Calculated properties

Within PBE+D3(BJ), InGaAl2O6 (space group R3, rhombohedral) (+1.2% equibiaxial strain in (0001)) is found to have a calculated direct gap Eg,dir of 2.960 eV.
BaCaHf2O6 (space group P4/mmm, tetragonal) was studied in DFT-LDA, where its calculated direct gap Eg,dir equals 3.768 eV.
Within DFT-LDA, GaAlAsBi (space group I212121, orthorhombic) (remark: doubtful: the gap is so narrow that the bands may be crossed or inverted) is found to have a calculated direct gap Eg,dir of 0.086 eV.
BN (space group Fmm2) (-1% uniaxial strain along [001]) was studied in rev-vdW-DF2, where its calculated direct gap Eg,dir equals 4.528 eV. As measured, BN (hexagonal (layered), P63/mmc) has a smallest direct gap of 6.42 eV (film, 300 K, photocurrent excitation spectroscopy).